DFT results

CuRhScSi<sub>2</sub> (I-4m2) by DFT (LDA) → density of states within about 0.2 eV of the Fermi level 0.647 states/eV per atom
Mo<sub>4</sub>W<sub>5</sub> (I4/mmm), -3% equibiaxial strain in (100), other strain components zero by HISS → computed band gap 0.00 eV
ZnHg<sub>2</sub>MgTe<sub>4</sub> (P-4m2) by PET-OMat-S (machine-learned potential) → elastic constant C44 20.10 GPa, Poisson's ratio (Hill average) 0.319, longitudinal speed of sound in a polycrystal 3.006 km/s, transverse speed of sound in a polycrystal 1.549 km/s, elastic Debye temperature 158.9 K
Li<sub>3</sub>FrS<sub>2</sub> (P-3m1), -1% (10-10) biaxial strain by DD-PBE0 → computed band gap 4.88 eV
LaTiAs (P4/nmm) by DFT-HSE06 → volume 22.5 Å³/atom
Hg<sub>3</sub>Pb<sub>3</sub>S<sub>4</sub>Se<sub>2</sub> (P3m1) by B3PW91 → computed smallest direct gap 1.214 eV
SrMgCdAs2O8 (R3) by r2SCAN+D3(BJ) → static dielectric constant 21.4
rhombohedral Al4C3 (R-3m) by DFT (LDA) → volume 11.1 Å³/atom [expt.: volume 11.42 Å³/atom (diffraction)]
Cd<sub>3</sub>MnSe<sub>4</sub> (P-42m) by N12 → electron effective mass 0.12 m_e
AlBAs<sub>2</sub> (P-4m2), -0.8% uniaxial deformation along [001] by TPSSh → computed band gap 1.28 eV
PtRuSc<sub>2</sub> (P4/mmm) by DFT-r2SCAN (remark: without LO-TO splitting) → highest zone-center phonon 334 cm-1
HgPdHf<sub>4</sub> (P4/mmm) by SevenNet-l3i5 (machine-learned potential) → volume 20.7 Å³/atom
HfS (I4<sub>1</sub>md), -2% (001) biaxial strain by DFT-r2SCAN → lowest optical phonon at the zone centre (negative if imaginary) 127.8 cm⁻¹
Ti3Cr2 (R-3m) by DFT-PBEsol (remark: without LO-TO splitting) → highest zone-center phonon 286 cm-1
Al<sub>3</sub>AsSb<sub>2</sub> (Imm2), under 3 GPa by DFT-HSE06 → computed smallest direct gap 1.692 eV
WTa<sub>4</sub> (R-3m) by DFT-HSE06 → volume 17.6 Å³/atom
VLiSe<sub>3</sub> (Cm) by r2SCAN+D3(BJ)-ATM → hole mass (harmonic mean over directions) 1.252 m_e
GaInS<sub>3</sub> (P2<sub>1</sub>/m) by rVV10 → formation energy -0.69 eV/atom
Cd<sub>4</sub>SSe<sub>2</sub>Te (R3m), -2% (10-10) biaxial strain by Stillinger-Weber (force field) (remark: without LO-TO splitting) → highest zone-center phonon 359 cm-1
Sn<sub>2</sub>Ge<sub>3</sub>C (P3m1) by DFT-PBEsol → bulk modulus 69 GPa
wurtzite CdSe (P6<sub>3</sub>mc) by GW (G0W0 from PBEsol) → computed smallest direct gap 1.232 eV [expt.: band gap 1.74 eV (α, 298 K)]
Ir2Si3 (P63/mmc) by r2SCAN+rVV10 → formation energy -0.56 eV/atom
BaMgB₂O₅ (C2, no. 5), ε_biax = +1% in the (100) plane by DFT-r2SCAN → lowest optical phonon at the zone centre (negative if imaginary) 106.1 cm⁻¹
PbCd<sub>2</sub>S<sub>3</sub> (P6<sub>3</sub>mc) by vdW-DF-cx → electron effective mass 0.33 m_e